{"compound": "AlInO3", "space_group": "C2/m, #12", "method": "DFT-PBEsol", "computed smallest direct gap [eV]": 1.885}
{"compound": "ordered Hf0.5Zr0.5SiO4", "space_group": "I-4m2, #119", "system": "-1.5% equibiaxial strain in (001)", "method": "optB88-vdW", "computed smallest direct gap [eV]": 5.188}
{"compound": "O4TaY", "space_group": "P-4m2, #115", "method": "GW (G0W0@PBE)", "computed smallest direct gap [eV]": 4.121, "experimental value": "O4TaY (C2/c): band gap = 5.0 eV (transmittance)"}
{"compound": "ordered Sc0.75Al0.25N", "space_group": "Cmmm, #65", "method": "DFT-PBE", "computed smallest direct gap [eV]": 0.296}
{"compound": "Br4Si", "space_group": "P2_1/c, #14", "system": "at 1.5 gigapascals", "method": "PBE0@PBE", "computed smallest direct gap [eV]": 6.226}
{"compound": "ordered In0.5Ga0.5Se", "space_group": "P6_3mc, #186", "method": "GW (G0W0@PBE)", "computed smallest direct gap [eV]": 1.117}
{"compound": "Mg2HfSnO6", "space_group": "P4/mmm", "method": "HSE06@PBE", "computed smallest direct gap [eV]": 2.699}
{"compound": "HfSe8Sn3", "space_group": "P-3m1, #164", "system": "-2.4% equibiaxial strain in (0001)", "method": "HSE06@PBE", "remark": "doubtful: the step to a band edge, which was taken from another method's bands, may not hold here", "computed smallest direct gap [eV]": 0.657}
{"compound": "ordered ScIn0.5Ga0.5Se3", "space_group": "R3, #146", "method": "DFT-PBEsol", "computed smallest direct gap [eV]": 1.060}
{"compound": "ordered LiTa0.5Nb0.5S3", "space_group": "R3, #146", "method": "HSE06@PBE", "computed smallest direct gap [eV]": 1.821}
{"compound": "CdZnGa4O8", "space_group": "C2/m", "system": "-1% biaxial strain in the (001) plane", "method": "HSE06@PBE", "computed smallest direct gap [eV]": 2.381}
{"compound": "SiSe2", "space_group": "I-42d", "method": "DFT-HSE06", "computed smallest direct gap [eV]": 3.113}